Computed values

| Crystal | Symmetry | System | Method | Result | measured |
|---|---|---|---|---|---|
| ordered W0.25Mo0.75S2 | Pmm2, orthorhombic | - | rev-vdW-DF2 | calculated density 5.622 g/cm3; average nearest-neighbor distance 2.411 Å; unit-cell parameter a 3.169 Å; b 12.37 Å; unit cell dimension c 5.489 Å; mean bond length between the S site and its 3 nearest neighbours 2.411 Å | - |
| B3 magnesium monoxide | - | - | PBE | calculated density 2.725 g/cm3; average nearest-neighbor distance 1.998 Å; unit-cell parameter a 4.614 Å; mean bond length between the O site and its 4 nearest neighbours 1.998 Å | MgO (periclase, Fm-3m): density 3.5 g/cm³ |
| Al2SeTe2 | R-3m, rhombohedral | - | PBE+D3(BJ) | calculated density 5.233 g/cm3; average nearest-neighbor distance 2.691 Å; unit-cell parameter a 3.848 Å; unit cell dimension c 28.81 Å; mean bond length between the Al site and its 6 nearest neighbours 2.729 Å | - |
| AgAlSSe | R3m, rhombohedral | - | r2SCAN | calculated density 4.356 g/cm3; average nearest-neighbor distance 2.317 Å; unit-cell parameter a 4.024 Å; unit cell dimension c 20.05 Å; mean bond length between the Al site and its 4 nearest neighbours 2.430 Å | - |
| HgPbSSe | Pmm2, orthorhombic | - | PBEsol | calculated density 8.544 g/cm3; average nearest-neighbor distance 2.742 Å; unit-cell parameter a 4.237 Å; b 5.666 Å; unit cell dimension c 4.201 Å; mean bond length between the Hg site and its 2 nearest neighbours 2.620 Å | - |
| niobium tungsten molybdenum sulfide NbWMo2S8 | P-6m2, hexagonal | - | rVV10 | calculated density 5.309 g/cm3; average nearest-neighbor distance 2.453 Å; unit-cell parameter a 3.254 Å; unit cell dimension c 24.74 Å; mean bond length between the S site and its 3 nearest neighbours 2.453 Å | - |
| GaGe2ScTe5 | R3m, rhombohedral | - | rev-vdW-DF2 | calculated density 5.875 g/cm3; average nearest-neighbor distance 2.827 Å; unit-cell parameter a 4.096 Å; mean bond length between the Sc site and its 6 nearest neighbours 2.925 Å | - |
| 21R-carborundum | R3m, rhombohedral | - | r2SCAN | calculated density 3.151 g/cm3; average nearest-neighbor distance 1.867 Å; unit-cell parameter a 2.873 Å; unit cell dimension c 62.08 Å; mean bond length between the C site and its 4 nearest neighbours 1.773 Å | a = 3.073, c = 52.78 Å (21R, 300 K); SiC (phase not stated): density 3200 kg/m³ (filament) |
| ScVNi2 intermetallic | P4/mmm, tetragonal | - | PBEsol | calculated density 6.528 g/cm3; average nearest-neighbor distance 2.531 Å; unit-cell parameter a 2.942 Å; unit cell dimension c 6.268 Å; mean bond length between the Ni site and its 13 nearest neighbours 2.712 Å | - |
| ordered Ta0.5Nb0.5P | P-6m2, hexagonal | - | PBEsol | calculated density 8.974 g/cm3; average nearest-neighbor distance 2.521 Å; unit-cell parameter a 3.287 Å; unit cell dimension c 6.639 Å; mean bond length between the P site and its 6 nearest neighbours 2.521 Å | - |
| lead zirconium nitride PbZrN2 | P4/nmm, tetragonal | - | r2SCAN | calculated density 8.239 g/cm3; average nearest-neighbor distance 2.136 Å; unit-cell parameter a 4.043 Å; unit cell dimension c 8.052 Å; mean bond length between the Zr site and its 5 nearest neighbours 2.151 Å | - |
| LiRu2Tl intermetallic | I4/mmm, tetragonal | - | PBE | calculated density 10.84 g/cm3; average nearest-neighbor distance 2.694 Å; unit-cell parameter a 3.810 Å; unit cell dimension c 8.731 Å; mean bond length between the Ru site and its 12 nearest neighbours 2.829 Å | - |
| MgO8SiTa2 | P2, monoclinic | - | PBEsol | calculated density 7.408 g/cm3; average nearest-neighbor distance 1.860 Å; unit-cell parameter a 4.516 Å; b 5.482 Å; unit cell dimension c 4.911 Å; β (conventional cell) 91.07 ° | - |
| NaScPBr | R3m | - | PBE | calculated density 3.114 g/cm3; average nearest-neighbor distance 2.749 Å; unit-cell parameter a 3.950 Å; unit cell dimension c 21.17 Å; mean bond length between the Na site and its 6 nearest neighbours 3.022 Å | - |
| BrI5Sn3 | P3m1, trigonal | - | rVV10 | calculated density 4.892 g/cm3; average nearest-neighbor distance 3.191 Å; unit-cell parameter a 4.509 Å; unit cell dimension c 20.64 Å; mean bond length between the Sn site and its 6 nearest neighbours 3.201 Å | - |
| Ge2O6Ti | C2, monoclinic | - | PBEsol | calculated density 3.498 g/cm3; unit-cell parameter a 9.531 Å; b 4.983 Å; unit cell dimension c 5.781 Å; β (conventional cell) 91.50 ° | - |
| ScMn6Sn6 intermetallic | P6/mmm, hexagonal | - | PBE | calculated density 7.967 g/cm3; average nearest-neighbor distance 2.742 Å; unit-cell parameter a 5.407 Å; unit cell dimension c 8.948 Å; mean bond length between the Sc site and its 20 nearest neighbours 3.327 Å | a = 5.489, c = 8.989 Å |
| lutetium scandium nitride LuSc2N3 | P-3m1, trigonal | - | PBEsol | calculated density 7.209 g/cm3; average nearest-neighbor distance 2.267 Å; unit-cell parameter a 3.219 Å; unit cell dimension c 7.878 Å; mean bond length between the Lu site and its 6 nearest neighbours 2.308 Å | - |
| HfTiO4 | Cmmm | - | PBE | calculated density 6.881 g/cm3; average nearest-neighbor distance 2.002 Å; unit-cell parameter a 6.682 Å; b 6.737 Å; unit cell dimension c 3.113 Å; mean bond length between the Hf site and its 6 nearest neighbours 2.081 Å | HfTiO4 (Pbcn): density 7.21 g/cm³ |
| NiAs-type titanium monoarsenide | - | starting from the NiAs-type structure | PBE | calculated density 5.729 g/cm3; average nearest-neighbor distance 2.611 Å; unit-cell parameter a 3.671 Å; unit cell dimension c 6.100 Å; minimum nearest-neighbour distance for Ti 2.611 Å | a = 3.64, c = 6.15 Å (β, NiAs type) |
| zirconium tin selenide ZrSnSe4 | P-3m1, trigonal | - | PBE+D3(BJ) | calculated density 5.818 g/cm3; average nearest-neighbor distance 2.705 Å; unit-cell parameter a 3.785 Å; unit cell dimension c 12.09 Å; mean bond length between the Zr site and its 6 nearest neighbours 2.696 Å | - |
| cubic pyrochlore cadmium niobate | - | - | PBE | calculated density 6.022 g/cm3; average nearest-neighbor distance 2.060 Å; unit-cell parameter a 10.49 Å; mean bond length between the Nb site and its 6 nearest neighbours 1.982 Å | density 6.2 g/cm³ (cubic), a = 10.372 Å (cubic, romeite type) |
| hafnium molybdenum carbide Hf3MoC4 | Pm-3m, cubic | - | PBEsol | calculated density 12.15 g/cm3; average nearest-neighbor distance 2.264 Å; unit-cell parameter a 4.529 Å; mean bond length between the Mo site and its 6 nearest neighbours 2.264 Å | - |
| ZnO | P63mc | - | r2SCAN | calculated density 5.686 g/cm3; average nearest-neighbor distance 1.975 Å; unit-cell parameter a 3.234 Å; unit cell dimension c 10.49 Å; mean bond length between the O site and its 4 nearest neighbours 1.976 Å | ZnO (hexagonal, P63mc): density 5606 kg/m³ (293 K) |
| C15 TaV2 | - | - | PBE | calculated density 10.31 g/cm3; average nearest-neighbor distance 2.671 Å; unit-cell parameter a 7.143 Å; mean bond length between the Ta site and its 16 nearest neighbours 2.994 Å | a = 7.16 Å (MgCu2 type, neutron diffraction) |
| ordered SnS0.2Te0.8 | I4/mmm, tetragonal | - | PBE | calculated density 6.000 g/cm3; average nearest-neighbor distance 3.068 Å; unit-cell parameter a 4.471 Å; unit cell dimension c 31.46 Å; mean bond length between the Sn site and its 6 nearest neighbours 3.159 Å | - |
| Al2PBi | R3m | - | LDA | calculated density 4.842 g/cm3; average nearest-neighbor distance 2.455 Å; unit-cell parameter a 4.132 Å; unit cell dimension c 20.45 Å; mean bond length between the P site and its 4 nearest neighbours 2.444 Å | - |
| tin silicide SnSi5 | Imm2, orthorhombic | - | PBEsol | calculated density 3.245 g/cm3; average nearest-neighbor distance 2.385 Å; unit-cell parameter a 3.963 Å; b 11.89 Å; unit cell dimension c 5.628 Å; mean bond length between the Sn site and its 4 nearest neighbours 2.569 Å | - |
| Ni3Au3Sn2 intermetallic | R-3m, rhombohedral | - | r2SCAN | calculated density 12.85 g/cm3; average nearest-neighbor distance 2.596 Å; unit-cell parameter a 4.316 Å; unit cell dimension c 24.14 Å; average distance from the Ni site to the atoms in its nearest-neighbour shell 2.706 Å | - |
| ordered InAs0.625Sb0.375 | Pmm2, orthorhombic | ordering with Pmm2 symmetry, 54% of pairs unlike | PBE | calculated density 5.353 g/cm3; average nearest-neighbor distance 2.724 Å; unit-cell parameter a 4.497 Å; b 9.010 Å; unit cell dimension c 12.70 Å | - |
| W2IrNi | Pmmm | - | PBE | calculated density 17.84 g/cm3; average nearest-neighbor distance 2.665 Å; unit-cell parameter a 2.740 Å; b 3.899 Å; unit cell dimension c 5.388 Å; mean bond length between the Ir site and its 12 nearest neighbours 2.740 Å | - |
| Co3GePd3Si2 | P-6, hexagonal | - | PBEsol | calculated density 9.197 g/cm3; average nearest-neighbor distance 2.353 Å; unit-cell parameter a 6.027 Å; unit cell dimension c 3.586 Å; mean bond length between the Co site and its 4 nearest neighbours 2.322 Å | - |